Computed values

According to DFT (r2SCAN), a free-standing 2D crystal of SnS (tin monosulfide) (in-plane ε_xx = ε_yy = -0.75%) (remark: doubtful: it relaxed to a cell whose proportions differ from the given one's by over 8%) has an average electron effective mass of 0.25 m₀.
At the DFT (r2SCAN) level, Al3Ga2YN6 in #156 shows a static relative permittivity of 10.6.
According to SevenNet-l3i5 (machine-learned potential), Li2Au3H6 in C2/m (remark: without LO-TO splitting) has an ω_max(Γ) of 1850 1/cm.
At the RPBE level, Al6CuCo in #187 (P = 2.5 GPa) shows a density of electronic states g(E) within roughly 0.2 eV on either side of the Fermi level of 0.406 states/eV per atom.
According to DFT-PBE, Ni2RuCoSi4 in #6 has an E_form of -0.53 eV/atom.
According to DFT (r2SCAN), RuWO5 in Pmma has a computed E_g of 0.00 eV.
According to DFT-PBEsol, PbAgLi2 in #216 has a ρ of 7.484 g/cc, an average distance from each atom to its closest neighbor of 2.873 angstrom, a lattice constant a of 6.634 angstrom and a ⟨d_NN⟩ (Pb site, 8-fold coordination) of 2.873 angstrom. As measured, it has a = 6.678 Å (Li2EX series).
According to DFT-PBEsol, GeTaCSn in #156 (P = 6 GPa) has a density of electronic states g(E) within roughly 0.4 eV on either side of the Fermi level of 0.466 states/eV per atom.
At the DFT-PBE level, Ga2NiLa in #65 (uniaxial strain ε = +1.2% along [010]) shows a lattice constant a of 4.259 angstrom, a lattice parameter b of 17.94 angstrom, a c lattice constant of 4.231 angstrom, a ρ of 6.924 g/cc, an average distance from each atom to its closest neighbor of 2.658 angstrom and a min. Ga–1NN distance of 2.452 angstrom.
According to DFT-PBEsol, Ti3Hf2SiCN3 in #44 has a lattice constant a of 3.136 angstrom, a lattice parameter b of 4.418 angstrom, a c lattice constant of 18.15 angstrom, a ρ of 7.697 g/cc, an average distance from each atom to its closest neighbor of 2.141 angstrom and a min. C–1NN distance of 2.096 angstrom.
According to r2SCAN+D3(BJ), Ga5InTe6 in #8 (remark: doubtful) has an average electron effective mass of 0.26 m₀.
According to DFT-PBEsol, ZrSi2O6 in #21 (+2.4% (001) biaxial strain) has an average electron effective mass of 0.66 m₀.